First-principles data

With HSE06, we obtain for MnCo₂Ge (manganese cobalt germanide) (No. 225) (-1.5% (001) biaxial strain) a DOS near EF (about ±0.2 eV) of 0.397 states/eV per atom, a spin polarization near the Fermi level of -15.44 %, a highest spin magnetic moment among all atomic sites of 3.613 Bohr magnetons, an E_strain of 3.525 meV per atom and a mean biaxial stress (tension positive) of -3.587 GPa. As measured, unstrained MnCo2Ge (Fm-3m) has an ordered moment of 3.25 μB (for Mn, XMCD).
Calculations on Ca₂CuO₄ (calcium copper oxide) (No. 139) with optB86b-vdW yield a V/N of 12 Å^3/atom.
With SG4, we obtain for the Au-Zn-In compound AuZnIn (No. 216) a DOS near EF (about ±0.2 eV) of 0.338 states/eV per atom and an average Fermi velocity of 12.68 10⁵ m/s.
With PET-OMAD-S (machine-learned potential), we obtain for SrY₂Se₄ (strontium yttrium selenide) (No. 227) a V/N of 31 Å^3/atom.